| Compound | Space group | Case | lab value | Theory | Remark | Result |
|---|---|---|---|---|---|---|
| tetragonal ordered Mg0.25Zn0.75O | I-42m, tetragonal | - | - | PBEsol | - | cell length a 4.554 Å; cell length c 9.104 Å; volumetric mass density 5.004 g/cm3; ⟨d_NN⟩ 1.969 Å; shortest O–neighbor distance in the first coordination shell 1.965 Å; largest O–ligand distance in the first coordination shell 1.974 Å |
| Pb1 Se1 | - | atomically thin sheet | - | PBE | - | electron affinity χ 3.23 eV |
| monoclinic Ag2 Hg1 O4 Si1 | Pc, monoclinic | +1.6% [010] uniaxial strain | - | HSE06 | - | theoretical band gap 1.06 eV |
| TiSeTe | P-6m2 | - | - | r2SCAN | - | mean density of states in a window of roughly ±0.2 eV centred on E_F 0.433 states/eV per atom |
| cubic Mo4GaSe8 | - | +1% biaxial strain parallel to (111) | unstrained Mo4GaSe8 (F-43m): a = 10.202 Å (300 K, diffraction) | PBEsol | doubtful: the cells may differ in a second way, such as a distortion that only some of them made, so their differences needn't come from the stated change | cell length a 10.14 Å; volumetric mass density 6.915 g/cm3; ⟨d_NN⟩ 2.440 Å; shortest Ga–neighbor distance in the first coordination shell 2.414 Å; largest Ga–ligand distance in the first coordination shell 2.419 Å; strain perpendicular to the (111) plane -1.383 % |
| cubic Li2 Mg1 | Fd-3m, cubic | +2% (001) biaxial strain, out-of-plane dimension fixed | - | LDA | - | mean density of states in a window of roughly ±0.2 eV centred on E_F 0.529 states/eV per atom; E_strained − E_unstrained 2.908 meV atom⁻¹; average in-plane stress (σ_xx + σ_yy)/2 (tensile > 0) 1.179 GPa |
| hexagonal Mg2 O3 Zn1 | P-6m2, hexagonal | -1% biaxial strain parallel to (0001) | - | r2SCAN | - | CBM effective mass 0.33 m_0 |
| rhombohedral Mn1 O6 Sn1 Sr3 | R-3c, rhombohedral | - | - | PBE+U | - | largest atomic spin magnetic moment 4.590 μB |
| orthorhombic Cr1 Sb2 | Pnn2, orthorhombic | -3.6% strain along [010], no Poisson relaxation | - | PBEsol | - | ⟨d_NN⟩ 2.622 Å; shortest Cr–neighbor distance in the first coordination shell 2.622 Å; largest Cr–ligand distance in the first coordination shell 2.639 Å |
| HfVO4 | Pc | -1.5% biaxial strain in the (010) plane | - | PBEsol | - | largest Hf–ligand distance in the first coordination shell 2.190 Å; strain perpendicular to the (010) plane 1.730 % |
| trigonal Ga2 In1 N6 Sc3 | P3m1, trigonal | - | - | PET-OMat-S+D3(BJ) (machine-learned potential) | - | elastic stiffness constant C44 87.35 GPa; ν_VRH 0.283; isotropic aggregate V_P 7.467 km s⁻¹; v_t (polycrystal) 4.104 km s⁻¹; elastic Debye temperature θ_D 614.0 K |
| monoclinic Hf1 Mo1 Te4 | Pm, monoclinic | same cell size and shape as WMoTe4 | - | rVV10 | - | theoretical band gap 0.00 eV |